Simulation summary

ScAg2Cd in Fm-3m, #225 was studied in GGA-PBEsol, where its a-axis length equals 6.650 Å, its ρ equals 8.428 g/cm³ and its mean nearest-neighbor separation equals 2.879 Å.

Within r²SCAN, Cd2Mg2S3Te in Pmmm, #47 (pressurized to 8 GPa) is found to have an a-axis length of 3.788 Å, a length of lattice vector b of 5.396 Å, a c lattice constant of 7.613 Å, a ρ of 5.305 g/cm³, a mean nearest-neighbor separation of 2.626 Å and a shortest center-to-vertex distance in the Cd coordination polyhedron of 2.566 Å.

Fe2SnSi in P-6m2 was studied in GGA-PBEsol, where its a-axis length equals 5.102 Å, its c lattice constant equals 7.798 Å, its ρ equals 7.324 g/cm³, its mean nearest-neighbor separation equals 2.413 Å, its shortest center-to-vertex distance in the Fe coordination polyhedron equals 2.347 Å and its longest Fe–X distance (X = first-shell neighbor) equals 2.613 Å.

α-CdSO4 (biaxial ε_∥ = +3%, (001) plane) was studied in GGA-PBE, where its a-axis length equals 6.767 Å, its length of lattice vector b equals 5.017 Å, its c lattice constant equals 4.775 Å, its ρ equals 4.270 g/cm³, its mean nearest-neighbor separation equals 1.632 Å and its shortest center-to-vertex distance in the O coordination polyhedron equals 1.488 Å. When CdSO4 (Pmn21) is measured, a = 6.558, b = 4.698, c = 4.719 Å (diffraction, on the paper's own axes). When unstrained CdSO4 (rhombic, Pmn21) is measured, the density is 4.69 g/cm³.

Within GGA-PBEsol, Co5Cu in P-62m, #189 (uniaxial [1-100] strain of +2.4%) is found to have an a-axis length of 4.330 Å, a c lattice constant of 3.982 Å, a ρ of 9.359 g/cm³, a mean nearest-neighbor separation of 2.447 Å, a shortest center-to-vertex distance in the Cu coordination polyhedron of 2.459 Å and a longest Cu–X distance (X = first-shell neighbor) of 2.519 Å.

Within r²SCAN, La3NbO7 in Cmcm, #63 (biaxial ε_∥ = -3.6%, (001) plane) is found to have an a-axis length of 10.78 Å, a length of lattice vector b of 7.284 Å, a c lattice constant of 7.992 Å, a ρ of 6.579 g/cm³, a mean nearest-neighbor separation of 2.127 Å and a shortest center-to-vertex distance in the Nb coordination polyhedron of 1.964 Å. As measured, La3NbO7 (Cmcm) has a = 11.167, b = 7.629, c = 7.753 Å (diffraction, on the paper's own axes).

Within GGA-PBE, ordered W0.25Mo0.75N in P2/m, #10 is found to have an a-axis length of 4.950 Å, a length of lattice vector b of 2.860 Å, a c lattice constant of 5.719 Å, a ρ of 10.82 g/cm³, a mean nearest-neighbor separation of 2.177 Å and a β (conventional cell) of 90.03 deg.

Within r²SCAN, ZrTaNb2N4 in P3m1, #156 is found to have an a-axis length of 3.009 Å, a c lattice constant of 11.18 Å, a ρ of 9.742 g/cm³, a mean nearest-neighbor separation of 2.210 Å, a shortest center-to-vertex distance in the N coordination polyhedron of 2.183 Å and a longest N–X distance (X = first-shell neighbor) of 2.282 Å.

Within rev-vdW-DF2, ordered WS1.5Te0.5 in P3m1, #156 is found to have an a-axis length of 3.256 Å, a c lattice constant of 12.82 Å, a ρ of 8.348 g/cm³, a mean nearest-neighbor separation of 2.476 Å, a shortest center-to-vertex distance in the Te coordination polyhedron of 2.716 Å and a longest Te–X distance (X = first-shell neighbor) of 2.716 Å.

Li2Mn3NbO8 in C2/m was studied in GGA-PBE, where its a-axis length equals 10.07 Å, its length of lattice vector b equals 6.141 Å, its c lattice constant equals 6.148 Å, its ρ equals 4.287 g/cm³, its mean nearest-neighbor separation equals 1.927 Å and its β (conventional cell) equals 125.5 deg.

Within GGA-PBEsol, GeSi2O6 in C222, #21 is found to have an a-axis length of 5.143 Å, a length of lattice vector b of 9.049 Å, a c lattice constant of 5.669 Å, a ρ of 2.830 g/cm³, a mean nearest-neighbor separation of 1.630 Å and a shortest center-to-vertex distance in the Ge coordination polyhedron of 1.731 Å.

ZnAl2SnO6 in P-3m1, #164 (biaxial ε_∥ = +1%, (0001) plane) was studied in PBE+D3(BJ), where its a-axis length equals 3.144 Å, its c lattice constant equals 13.26 Å, its ρ equals 4.889 g/cm³, its mean nearest-neighbor separation equals 1.904 Å, its shortest center-to-vertex distance in the Zn coordination polyhedron equals 2.129 Å and its longest Zn–X distance (X = first-shell neighbor) equals 2.129 Å.